Computed values

Mg2AsBr in R3m | GGA-PBEsol | E$_{f}$ -0.74 eV per atom
Ge2Al2S5 in P-3m1, sheet, 1 layer | r2SCAN meta-GGA (remark: doubtful: it includes the strain energy of another functional's geometry) | E$_{f}$ -0.70 eV per atom
Na$_{4}$Fe$_{2}$ZnCdAs$_{4}$ in I$\bar{4}$2m, tetragonal | MACE-MPA-0 (machine-learned potential) (remark: not the ground state) | E$_{f}$ -0.23 eV per atom
scheelite calcium tungstate | GGA-PBEsol (remark: doubtful: it includes the strain energy of another functional's geometry) | E$_{f}$ -2.68 eV per atom [experimental value: formation enthalpy = -1645 kJ/mol (298 K, Barin's thermochemical tables)]
GeBiSbTe4 in Cm | rev-vdW-DF2 | E$_{f}$ -0.15 eV per atom
FePdSn$_{4}$ in I422, tetragonal | SevenNet-0 (machine-learned potential) | E$_{f}$ -0.17 eV per atom
AlIn$_{2}$GaPAs$_{3}$ in Pm, monoclinic | r2SCAN meta-GGA (remark: doubtful: it includes the strain energy of another functional's geometry) | E$_{f}$ -0.46 eV per atom
In$_{3}$Ga$_{3}$As$_{2}$P$_{4}$ in Cm, monoclinic | r2SCAN meta-GGA (remark: doubtful: it includes the strain energy of another functional's geometry) | E$_{f}$ -0.40 eV per atom
germanium phosphide (GeP) in C2/m, monoclinic, 2D sheet, 1 ML | PBE+D3 (remark: doubtful: it includes the strain energy of another functional's geometry) | E$_{f}$ 0.05 eV per atom
Sn2BiSb3Te8 in Pm, sheet, 1 layer | DFT-LDA | E$_{f}$ -0.13 eV per atom
HfSn2SSe5 in Cm, sheet, 1 layer | SevenNet-l3i5+D3(BJ) (machine-learned potential) | E$_{f}$ -0.64 eV per atom
TiCuAl in P3m1, trigonal | GGA-PBE | E$_{f}$ -0.07 eV per atom